Calculated properties

* HfWO$_5$ (Cc): PBE ΔH$_f$ -2.67 eV/atom
* WS$_2$ (tungsten disulfide), atomically thin sheet, biaxial in-plane strain ε = +1.5%: GFN1-xTB (tight binding) elastic strain energy 5.667 meV atom⁻¹, average in-plane stress (tensile positive) 1.977 N/m
* IrBr$_3$ (iridium(III) bromide), atomically thin sheet: PBE lowest optical-branch frequency at the BZ center (negative for an imaginary mode) 75.03 cm⁻¹
* beta-stannous fluoride, +2% uniaxial deformation along [100]: rev-vdW-DF2 cell volume per atom 17.4 Å³ per atom; vs measured: unstrained SnF2 (P212121): volume = 18.11 Å³/atom (diffraction)
* ordered TlGaPSb$_{0.5}$As$_{0.5}$ (Pmm2): PBE cell volume per atom 27.5 Å³ per atom
* TiTa$_2$W$_3$ (P2/m): optB88-vdW computed energy band gap 0.00 eV
* Zr3Ge3N8 (R3), +2% biaxial strain in the (0001) plane: LDA computed energy band gap 1.96 eV
* ScAlSb$_2$ (P4/mmm): SevenNet-l3i5 (machine-learned potential) incompressibility 53 GPa
* Sn$_2$PbSi (R3m): PBE mean density of states in a window of roughly ±0.2 eV centred on E$_F$ 0.172 states/eV per atom, average electron speed at the Fermi level 5.798 10⁵ m/s, G$_{Hill}$ 20.34 GPa, Young's modulus (Voigt–Reuss–Hill average) 51.72 GPa, stiffness matrix element C11 65.84 GPa, stiffness matrix element C12 24.78 GPa
* ordered Al$_{0.5}$Ga$_{0.5}$N (P3m1): optB86b-vdW computed energy band gap 2.81 eV
* gray antimony (Sb), ε$_{biax}$ = +1.2% in the (0001) plane: revPBE computed energy band gap 0.00 eV; vs measured: unstrained Sb (amorphous): band gap = 0.1 eV
* AlNbO$_4$ (aluminum niobate) (Pmma): MACE-MPA-0 (machine-learned potential) lowest optical-branch frequency at the BZ center (negative for an imaginary mode) 86.07 cm⁻¹
* Ga2TeSe (P-6m2): rev-vdW-DF2 cell volume per atom 27.9 Å³ per atom
* B2 cesium bromide: PET-MAD-S 1.6 (machine-learned potential) polycrystalline P-wave velocity 2.472 km/s, transverse elastic wave velocity in the polycrystal 1.502 km/s, Θ$_D$ (elastic) 143.9 K; vs measured: longitudinal speed of sound = 2.464 km/s (CsCl structure, polycrystal, derived from elastic constants and density, VRH average), transverse speed of sound = 1.408 km/s (CsCl type, single crystal, 298 K, Hill average of single-crystal constants, ultrasonic pulse), Debye temperature = 136.6 K (CsCl structure, 300 K, from elastic constants, Hill average of single-crystal constants)
* Ba2ZrSnO6 (Fm-3m): PBEsol Poisson's ratio (Voigt–Reuss–Hill average) 0.251, polycrystalline P-wave velocity 6.509 km/s, transverse elastic wave velocity in the polycrystal 3.751 km/s, Θ$_D$ (elastic) 510.8 K
* TiWO5 (Amm2): r2SCAN cell parameter a 3.762 Å, cell parameter along the b axis 3.803 Å, unit-cell parameter c 12.72 Å, density ρ 5.688 g/cc, mean nearest-neighbor separation 1.883 Å, shortest O–X distance (X in the first shell) 1.807 Å
* TiWRu$_2$ (Pmma): MACE-MPA-0 (machine-learned potential) cell volume per atom 14.8 Å³ per atom
* FeTaO$_4$ (iron(III) tantalate) (P2/c): LDA (remark: doubtful: it includes the strain energy of another functional's geometry) ΔH$_f$ -2.42 eV/atom
* Nb$_2$CSi (R$\bar{3}$m), under an applied pressure of 10 GPa: RPBE computed energy band gap 0.00 eV
* GaAlCO (P3m1), +1.2% uniaxial deformation along [0001]: MACE-MPA-0 (machine-learned potential) (remark: doubtful: it relaxed to a cell whose proportions differ from the given one's by over 8%; without LO-TO splitting) maximum zone-center phonon frequency (no LO-TO splitting) 648 cm⁻¹
* ordered MoSe$_{0.5}$Te$_{1.5}$ (P$\bar{6}$m2), ε$_{biax}$ = +0.5% in the (0001) plane: PBE0@PBE computed smallest valence-to-conduction band gap at the same k-point 1.610 eV
* MnS$_2$ (manganese disulfide) (R$\bar{3}$m): r2SCAN+rVV10 magnetic moment per atom 1.00 μB/atom
* ZrSi$_5$N$_8$ (Pm): PBEsol computed smallest valence-to-conduction band gap at the same k-point 2.701 eV
* SnGe$_2$S$_3$ (Immm): PBE cell volume per atom 21.7 Å³ per atom